Simulation summary

Crystal & Space group & Case & observed & Theory & Remark & Result \\
\hline
Ho$_{4}$Ni$_{3}$Zn & Pmm2, orthorhombic & (001) face & - & DFT-r2SCAN & on the first side of (001), with the saddle 0.25 eV below the gas & activation barrier E$_{a}$ for dissociative adsorption of NH$_{3}$(g) calculated with the r2SCAN functional 0.00 eV \\
C$_{2}$GaZr$_{4}$ & Cmcm, orthorhombic & - & - & DFT-r2SCAN & - & bulk elastic modulus 159 GPa \\
CdIr$_{2}$O$_{6}$ & P$\bar{3}$1m, trigonal & - & - & DFT-r2SCAN & - & bulk elastic modulus 127 GPa \\
Cu$_{2}$SrZn$_{9}$ & I4$_{1}$/amd, tetragonal & - & - & DFT-r2SCAN & - & crystallographic density D$_{x}$ 7.19 g/cm3; signed distance to the hull of all other phases (positive above) -7 meV per atom; cohesive energy 2.12 eV per atom; N(E$_{F}$) 0.31 per eV per atom \\
CrGaO$_{3}$ & R32, rhombohedral & - & - & DFT-r2SCAN & - & magnetization M 0.00 μB/atom \\
SiTi$_{3}$ & P4$_{2}$/n, tetragonal & - & - & DFT-r2SCAN & - & elongation of the Wulff shape 1; Wulff shape flatness 1; area fraction of the dominant facet family in the Wulff shape 24 %; average surface energy of the equilibrium crystal shape 2.076 J/m^2; formation energy ΔE$_{f}$ for a 5 nm crystallite -0.264 eV per atom; Wadell sphericity of the Wulff polyhedron 0.97 \\
BaNd2S4 & Pnma & - & density 4.83 g/cm³ (CaFe2O4 type, X-ray density) & r²SCAN+rVV10 & - & crystallographic density D$_{x}$ 4.91 g/cm3; signed distance to the hull of all other phases (positive above) -25 meV per atom \\
Ge$_{2}$NiRh$_{4}$ & Pnma, orthorhombic & - & - & DFT-r2SCAN & - & rigidity modulus 71 GPa; Young's modulus E 191 GPa \\
Ba3SrAg4 & Pm & (20-1) surface & - & DFT-r2SCAN & - & surface energy σ 0.46 J/m^2 \\
ordered Ta$_{0.5}$Nb$_{0.5}$O$_{2}$ & I4$_{1}$/a, tetragonal & - & - & DFT-HSE06 & - & ΔE$_{f}$ -2.69 eV per atom \\
Sb$_{2}$ScZr$_{3}$ & P4/nmm, tetragonal & - & - & DFT-r2SCAN & - & specific surface energy of the easiest face in its most favourable termination 0.87 J/m^2; work function Φ for the most stable facet and termination 2.76 eV \\
Fe$_{4}$Si$_{7}$Ta$_{4}$ & I4/mmm, tetragonal & - & - & DFT-r2SCAN & - & ΔE$_{f}$ -0.47 eV per atom \\
ReRu$_{3}$ & P6$_{3}$/mmc, hexagonal & (10$\bar{1}$0) face & - & DFT-r2SCAN & - & work function Φ 4.70 eV \\
K$_{4}$O$_{5}$U & P$\bar{1}$, triclinic & - & - & DFT-r2SCAN & - & ΔE$_{f}$ -2.47 eV per atom \\
Ga$_{2}$O$_{6}$Sr$_{3}$ & I4/mmm, tetragonal & - & - & HSEsol & - & ΔE$_{f}$ -2.57 eV per atom \\
Zn2TeS & Cm & - & - & DFT-r2SCAN & - & crystallographic density D$_{x}$ 5.08 g/cm3; signed distance to the hull of all other phases (positive above) 50 meV per atom; cohesive energy 2.76 eV per atom \\
Gd3Ga5O12 & Ia-3d & - & density 7.02 g/cm³ (garnet) & DFT-HSE06 & - & crystallographic density D$_{x}$ 7.09 g/cm3; signed distance to the hull of all other phases (positive above) -50 meV per atom \\
BBa$_{2}$BrN$_{2}$ & R$\bar{3}$m, rhombohedral & (0001) face & - & r²SCAN+rVV10 & - & surface energy σ 0.55 J/m^2 \\
SmAlO3 & Pnma & (120) surface & - & DFT-r2SCAN & - & surface energy σ 1.76 J/m^2 \\
elpasolite-type F$_{6}$H$_{8}$InN$_{2}$Na & - & - & - & DFT-r2SCAN & - & rigidity modulus 24 GPa; Young's modulus E 62 GPa \\
Al$_{2}$MgZr & P4/mmm, tetragonal & - & - & DFT-r2SCAN & - & theoretical energy gap 0.00 eV \\
ordered Hg$_{0.25}$Cd$_{0.75}$Te & I$\bar{4}$2m, tetragonal & (103) face & - & r²SCAN+rVV10 & - & surface energy σ 0.45 J/m^2 \\
α-MnMoO4-type CrVO4 & C2/m & - & CrVO4 (orthorhombic CrVO4-type (phase III), Cmcm): band gap 2.62 eV (powder, 300 K, optical absorption) & r²SCAN+U & - & theoretical energy gap 2.41 eV \\
Cs$_{3}$Hg$_{4}$ & C2/m, monoclinic & (40$\bar{1}$) face & - & r²SCAN+rVV10 & - & work function Φ 2.05 eV \\
Cu2NiSnO4 & C2/m & - & - & DFT-r2SCAN & - & cell volume per atom 12.1 Å³/atom \\
MgN$_{2}$Nb & P6$_{3}$/mmc, hexagonal & neutral N monovacancy & - & DFT-r2SCAN & - & M$_{tot}$(with vacancy) − M$_{tot}$(pristine) 1.53 μB \\
ytterbium tetraboride (YbB$_{4}$) & P4/mbm, tetragonal & - & - & r²SCAN+rVV10 & - & cell volume per atom 10.0 Å³/atom \\
Li$_{2}$O$_{6}$SnTe & Pnn2, orthorhombic & - & band gap 4.0 eV & DFT-HSE06 & - & theoretical energy gap 4.28 eV \\
MnNi$_{4}$ & I4/m, tetragonal & - & MnNi4 (alloy, Fm-3m): Young's modulus 191 GPa (nanoindentation) & DFT-PBEsol & - & rigidity modulus 101 GPa; Young's modulus E 260 GPa \\
CoGaHf & P$\bar{6}$2m, hexagonal & (11$\bar{2}$1) face & - & DFT-r2SCAN & on the CoGa side of (11−21), with the saddle 0.66 eV below the gas & activation barrier E$_{a}$ for dissociative adsorption of H$_{2}$O(g) calculated with the r2SCAN functional 0.00 eV \\
Ba2Ga2Ti4O13 & C2/m & - & - & r²SCAN+U & - & ΔE$_{f}$ -3.08 eV per atom \\
Bi3Ge6WO18 & P1 & - & - & DFT-HSE06 & - & theoretical energy gap 2.67 eV \\